First-principles data

ordered K₀.₅Li₀.₅Ta₀.₅Nb₀.₅O₃ (F-43m) by MS2 (remark: doubtful: it includes the strain energy of another functional's geometry) => enthalpy of formation -2.56 eV/atom
(001) B20 MnSi surface, 6.7 Å film by LDA => vacuum work function 4.60 eV
Na₃Ta₂NbO₉ (P-3m1) by TPSS => calculated bandgap 2.06 eV
M-YTaO4 (C2/c), (010) surface, 16.6 Å film by PBE => nearest-neighbor distance averaged over all atoms 1.957 Å, slab thickness d between the centres of the outermost atoms 15.81 Å, smallest interatomic separation 1.861 Å
NiSi, (001) slab, about 8 Å thick, with Co for the outermost Ni by PBEsol => DOS near EF (about ±0.2 eV) 0.439 states/eV per atom
InGa₂N₃ (P6₃mc), Al substitutional on Ga (site 2 of 2), 1 in 12 by PBEsol => calculated largest energy gap near the Fermi level 0.648 eV, calculated energy gap between occupied and unoccupied states 0.648 eV
(110) diamond cubic Si surface, 11.5 Å film, hydrogen-capped by HSE06@PBE => EA 3.44 eV
ScGaO3 (C2/m), (100) surface, 12.7 Å film by PBE => nearest-neighbor distance averaged over all atoms 1.905 Å, slab thickness d between the centres of the outermost atoms 10.51 Å, smallest interatomic separation 1.842 Å
GeSiN₂O (P2₁), Ga substitutional on Si, 1 in 6 by LDA => cell spin magnetic moment 0.997 μ_B, largest single-site spin moment (m_max) 0.217 μ_B
WMo₂ReS₈ (Pmm2), neutral S vacancy (next to 1 Mo and 2 W), 24-atom cell by r2SCAN+D3(BJ) => avg. 1NN radial relaxation around the defect (+ outward, − inward) -0.030 Å, maximum host-atom displacement 0.106 Å
TaWMo₂ (P2/m), Zr substitutional on Ta, 25% Zr by PBEsol => length of lattice vector a 2.771 Å, b-axis lattice constant 4.465 Å, c lattice constant 5.277 Å, average bond length at the dopant site (8 nearest neighbors) 2.778 Å, relative change in mean atomic volume 0.958 %
BaMg₁₄Ga (Amm2), Sn substitutional on Mg (site 2 of 7), 1.79% Sn by r²SCAN => length of lattice vector a 10.36 Å, b-axis lattice constant 6.360 Å, c lattice constant 11.77 Å, average bond length at the dopant site (12 nearest neighbors) 3.238 Å, relative change in mean atomic volume -0.022 %
beta-quartz GeO₂ (P6₂22) by LDA => calculated bandgap 3.08 eV; vs experiment: GeO2 (rutile, P42/mnm): band gap = 4.68 eV (10 K, optical absorption)
beta-Nb₂C by PBEsol => enthalpy of formation -0.57 eV/atom; vs experiment: Nb2C (Mo2C type, hexagonal, P63/mmc): formation enthalpy = -190 kJ/mol (298 K)
Ga3NAs2 (P3m1), (11-20) surface, 3.7 Å film by PBEsol => EA 3.47 eV
β-Sn3N4 (P63/m), C substituting for N (site 2 of 2), 1 in 16 by r²SCAN => cell spin magnetic moment 1 μ_B, largest single-site spin moment (m_max) 0.541 μ_B